Simulation summary

## ReSTe (space group P6̄m2), at a pressure of 4 GPa
GGA-PBE results
magnetic moment per atom: 0.1 μB/atom

## SrFeOTe (space group Cmcm)
GGA-PBEsol results
magnetic moment per atom: 0.7 μB/atom

## olivine lithium iron phosphate, +0.5% biaxial strain parallel to (001)
GGA-PBEsol results
magnetic moment per atom: 0.6 μB/atom
measured: unstrained LiFePO4 (orthorhombic olivine, Pnma): saturation moment per atom 0.6286 μB (single crystal, in a saturating field, 5 K, pulsed-field magnetization)

## Co₅NiGe₃Si₃ (space group Imm2)
r²SCAN results
magnetic moment per atom: 0.3 μB/atom

## PbZnTiS4 (space group R3m)
PBE+D3(BJ) results
magnetic moment per atom: 0.0 μB/atom

## FePtPd3Ni3 (space group P-4m2)
GGA-PBE results
magnetic moment per atom: 0.8 μB/atom

## CrAsO4 (space group Cmcm)
r²SCAN results
remark: not the ground state
magnetic moment per atom: 0.5 μB/atom

## Fe₃GaN (space group Pm3̄m)
r²SCAN results
magnetic moment per atom: 1.2 μB/atom

## CrFeAl₂Ge₂ (space group P4̄m2), biaxially strained by +3% in the (100) plane, cell otherwise fixed
TPSS results
magnetic moment per atom: 0.5 μB/atom

## MnNBr (space group P6̄m2), lattice fixed to that of ReNBr
HSE results
magnetic moment per atom: 1.3 μB/atom

## V₂WTiO₈ (space group Pm)
GGA-PBE results
magnetic moment per atom: 0.3 μB/atom

## NaCoZr₂F₁₁ (space group C2/m)
PBE+U results
magnetic moment per atom: 0.2 μB/atom

## CaCu5-type LaCo5 (space group P6/mmm), +1.6% biaxial strain in the (11-20) plane, other dimensions held
GGA-PBEsol results
magnetic moment per atom: 1.1 μB/atom
measured: unstrained LaCo5 (P6/mmm): saturation moment per atom 1.21 μB

## WVSe₄ (space group P3̄m1), lattice fixed to that of WMoSe₄
PBE+D3(BJ) results
magnetic moment per atom: 0.1 μB/atom

## LiNiO₂ (lithium nickel oxide) (space group P4/mmm), +1.5% biaxial strain parallel to (110)
GGA-PBE results
magnetic moment per atom: 0.0 μB/atom

## Na₄RuIrO₆ (space group C2), at a pressure of 4 GPa
GGA-PBEsol results
magnetic moment per atom: 0.2 μB/atom

## LiFeSb (space group P4/nmm)
GGA-PBEsol results
magnetic moment per atom: 0.7 μB/atom

## CrTiNbN₃ (space group P3m1), -2% biaxial strain parallel to (112̄0)
GGA-PBEsol results
magnetic moment per atom: 0.4 μB/atom

## NbTiO₄ (space group P4/mmm)
PBE+U results
magnetic moment per atom: 0.2 μB/atom

## Fe (iron) (space group Im3̄m), -1.6% biaxial strain parallel to (001)
GGA-PBEsol results
magnetic moment per atom: 2.0 μB/atom
measured: unstrained Fe (bcc, Im-3m): saturation moment per atom 2.2 μB

## Y₂MnCoO₆ (space group P6̄m2)
HSE results
remark: not the ground state
magnetic moment per atom: 0.6 μB/atom

## CoFe (space group Cmmm), uniaxial strain ε = -1% along [001]
GGA-PBEsol results
remark: doubtful
magnetic moment per atom: 2.1 μB/atom
measured: unstrained CoFe (Pm-3m): saturation moment per atom 2.5 μB (0 K)

## RhCu (space group P63/mmc)
GGA-PBEsol results
remark: doubtful
magnetic moment per atom: 0.0 μB/atom

## TiReSe4 (space group P-6m2), at 2 GPa
MS2 results
magnetic moment per atom: 0.0 μB/atom